{"compound": "TiO2", "space_group": "Fd-3m", "method": "PBE", "lattice constant a [Å]": 8.394}
{"compound": "monoclinic Ni2GeSi", "space_group": "P21/m", "method": "PBE", "lattice constant a [Å]": 5.268, "lattice constant b [Å]": 3.424, "lattice constant c [Å]": 5.766, "density [g/cm³]": 6.965, "mean distance to the nearest neighbour [Å]": 2.317, "β of the conventional cell [°]": 90.05}
{"compound": "Ga2AsP", "space_group": "P3m1", "method": "PBEsol", "lattice constant a [Å]": 3.922, "lattice constant c [Å]": 19.22}
{"compound": "ZnSnO3", "space_group": "C2/m", "system": "Bi substituting for Sn, 1 in 6", "method": "PBEsol", "lattice constant a [Å]": 11.12, "lattice constant b [Å]": 3.264, "lattice constant c [Å]": 8.069, "mean distance from the doped site to its 6 nearest neighbours [Å]": 2.225, "change in volume per atom [%]": 0.909}
{"compound": "trigonal WMoSe4", "space_group": "P-3m1", "method": "rev-vdW-DF2", "lattice constant a [Å]": 3.303, "lattice constant c [Å]": 26.11}
{"compound": "monoclinic Cd3In2SiO8", "space_group": "Cm", "method": "PBE", "lattice constant a [Å]": 18.16, "lattice constant b [Å]": 3.352, "lattice constant c [Å]": 6.370, "density [g/cm³]": 6.238, "mean distance to the nearest neighbour [Å]": 2.019, "β of the conventional cell [°]": 96.87}
{"compound": "cubic TaNb3", "space_group": "Fm-3m", "system": "substitutional Zr impurity at the Ta site, 1 in 8", "method": "PBE", "lattice constant a [Å]": 6.634, "mean distance from the doped site to its 8 nearest neighbours [Å]": 2.916, "change in volume per atom [%]": 0.619}
{"compound": "trigonal AlScO3", "space_group": "P3m1", "measured": "AlScO3 (perovskite, Pnma): density 4.28 g/cm³", "method": "PBE+D3(BJ)", "lattice constant a [Å]": 3.131, "lattice constant c [Å]": 6.564, "density [g/cm³]": 3.574, "mean distance to the nearest neighbour [Å]": 1.881, "mean spacing of the layers [Å]": 6.564}
{"compound": "tetragonal perovskite PTO", "system": "substitutional Ga impurity at the Pb site, 1 in 6", "method": "PBEsol", "lattice constant a [Å]": 3.836, "lattice constant c [Å]": 4.350, "mean distance from the doped site to its 8 nearest neighbours [Å]": 2.551, "change in volume per atom [%]": 1.654}
{"compound": "delafossite silver indium oxide", "system": "substitutional Mg impurity at the Ag site, 1 in 7", "method": "PBEsol", "lattice constant a [Å]": 3.286, "lattice constant c [Å]": 18.79, "mean distance from the doped site to its 2 nearest neighbours [Å]": 1.924, "change in volume per atom [%]": 0.439}
{"compound": "tetragonal LaB5C", "space_group": "P4mm", "method": "PBE", "lattice constant a [Å]": 4.165, "lattice constant c [Å]": 3.953, "density [g/cm³]": 4.963, "mean distance to the nearest neighbour [Å]": 1.808, "shortest distance between two atoms [Å]": 1.554}
{"compound": "monoclinic IrPtSi2", "space_group": "P21/m", "system": "substitutional Ag impurity at the Ir site, 1 in 8", "method": "PBEsol", "lattice constant a [Å]": 5.437, "lattice constant b [Å]": 3.575, "lattice constant c [Å]": 6.012, "mean distance from the doped site to its 10 nearest neighbours [Å]": 2.668, "change in volume per atom [%]": 0.645}
{"compound": "body-centered cubic vanadium", "measured": "a = 3.04 Å (bcc, 298 K), density 5.96 g/cm³ (cubic)", "method": "PBEsol", "lattice constant a [Å]": 2.959, "density [g/cm³]": 6.528, "mean distance to the nearest neighbour [Å]": 2.563, "mean distance from V to its 8 nearest neighbours [Å]": 2.563}
{"compound": "rutile nickel(II) fluoride", "space_group": "P42/mnm", "system": "substitutional Li impurity at the Ni site, 1 in 8", "method": "PBEsol", "remark": "not the ground state", "lattice constant a [Å]": 4.591, "lattice constant c [Å]": 3.048, "mean distance from the doped site to its 6 nearest neighbours [Å]": 2.003, "change in volume per atom [%]": -2.013}
{"compound": "BeCo2O3", "space_group": "Imm2", "method": "PBE", "lattice constant a [Å]": 2.937, "lattice constant b [Å]": 9.092, "lattice constant c [Å]": 4.362}
{"compound": "hexagonal CoRhAl6", "space_group": "P-6m2", "system": "substitutional Si impurity at the Al site (next to 3 Rh), 1 in 24", "method": "PBE", "lattice constant a [Å]": 4.212, "lattice constant c [Å]": 7.679, "mean distance from the doped site to its 3 nearest neighbours [Å]": 2.379, "change in volume per atom [%]": -0.510}
{"compound": "tetragonal SrTiO3 (STO)", "space_group": "P4/mmm", "system": "under +1% of biaxial strain in the (001) plane", "method": "PBEsol", "lattice constant a [Å]": 3.935, "lattice constant c [Å]": 3.869}
{"compound": "tetragonal Ti4CN3", "space_group": "P4/mmm", "method": "PBEsol", "lattice constant a [Å]": 2.987, "lattice constant c [Å]": 8.459}
{"compound": "SiGeO4", "space_group": "P21", "method": "PBE", "lattice constant a [Å]": 5.036, "lattice constant b [Å]": 8.559, "lattice constant c [Å]": 5.152, "density [g/cm³]": 2.823, "mean distance to the nearest neighbour [Å]": 1.658, "β of the conventional cell [°]": 119.3}
{"compound": "BaN2", "space_group": "C2/c", "measured": "a = 7.175, b = 4.396, c = 7.239 Å (powder neutron diffraction, on the paper's own axes)", "method": "r²SCAN", "lattice constant a [Å]": 7.166, "lattice constant b [Å]": 4.411, "lattice constant c [Å]": 7.254}
{"compound": "CrSiTe3", "space_group": "R-3", "system": "Al substituting for Si, 1 in 6", "method": "rev-vdW-DF2", "lattice constant a [Å]": 6.854, "lattice constant c [Å]": 19.83, "mean distance from the doped site to its 4 nearest neighbours [Å]": 2.573, "change in volume per atom [%]": -1.682}
{"compound": "orthorhombic Ta2W3Ge2Si8", "space_group": "Fmm2", "method": "r²SCAN", "lattice constant a [Å]": 4.609, "lattice constant b [Å]": 23.04, "lattice constant c [Å]": 7.995}
{"compound": "tetragonal Sr2ZrSnO6", "space_group": "I4/m", "system": "substitutional Ba impurity at the Sr site, 1 in 6", "method": "PBE", "lattice constant a [Å]": 5.816, "lattice constant c [Å]": 8.354, "mean distance from the doped site to its 8 nearest neighbours [Å]": 2.827, "change in volume per atom [%]": 1.077}
{"compound": "HfTe2 (hafnium ditelluride)", "system": "substitutional Bi impurity at the Te site in a sheet, 1 in 24", "method": "PBE", "lattice constant a [Å]": 3.972, "height between the outermost atoms [Å]": 3.754, "mean distance from the doped site to its 3 nearest neighbours [Å]": 2.993, "change in area per atom [%]": -0.527}
{"compound": "cubic boron phosphide", "measured": "a = 4.54 Å (300 K), density 2.9 g/cm³ (sphalerite, low-temperature form)", "method": "PBEsol", "lattice constant a [Å]": 4.521, "density [g/cm³]": 3.003, "mean distance to the nearest neighbour [Å]": 1.958, "mean distance from P to its 4 nearest neighbours [Å]": 1.958}
{"compound": "HfGeO4", "space_group": "Cmmm", "system": "under -0.8% of biaxial strain in the (010) plane (on the ordered crystal's own axes)", "method": "PBEsol", "lattice constant a [Å]": 6.447, "lattice constant b [Å]": 6.667, "lattice constant c [Å]": 3.019}
{"compound": "Ta2O5", "space_group": "Cmmm", "measured": "Ta2O5 (rhombic): density 8.2 g/cm³", "method": "PBE", "lattice constant a [Å]": 3.871, "lattice constant b [Å]": 13.14, "lattice constant c [Å]": 3.889, "density [g/cm³]": 7.418, "mean distance to the nearest neighbour [Å]": 1.949, "shortest distance between two atoms [Å]": 1.915}
{"compound": "trigonal Hf2Se3Te", "space_group": "P3m1", "method": "PBE+D3(BJ)", "lattice constant a [Å]": 3.741, "lattice constant c [Å]": 12.50}
{"compound": "triclinic Ge11Si", "space_group": "P1", "method": "PBE", "lattice constant a [Å]": 4.054, "lattice constant b [Å]": 7.045, "lattice constant c [Å]": 10.71}
{"compound": "rhombohedral GeSi3", "space_group": "R3m", "method": "r²SCAN", "lattice constant a [Å]": 3.885, "lattice constant c [Å]": 19.02, "density [g/cm³]": 3.143, "mean distance to the nearest neighbour [Å]": 2.366, "shortest distance between two atoms other than H [Å]": 2.353}
{"compound": "monoclinic Ti3Nb2CN4", "space_group": "Cm", "system": "substitutional Ta impurity at the Nb site (next to 2 C and 4 N), 25% Ta", "method": "r²SCAN", "lattice constant a [Å]": 10.16, "lattice constant b [Å]": 3.055, "lattice constant c [Å]": 7.524, "mean distance from the doped site to its 6 nearest neighbours [Å]": 2.173, "change in volume per atom [%]": -0.090}
{"compound": "wurtzite zinc sulphide", "space_group": "P63mc", "measured": "a = 3.81, c = 6.23 Å (wurtzite)", "method": "PBEsol", "lattice constant a [Å]": 3.783, "lattice constant c [Å]": 6.211}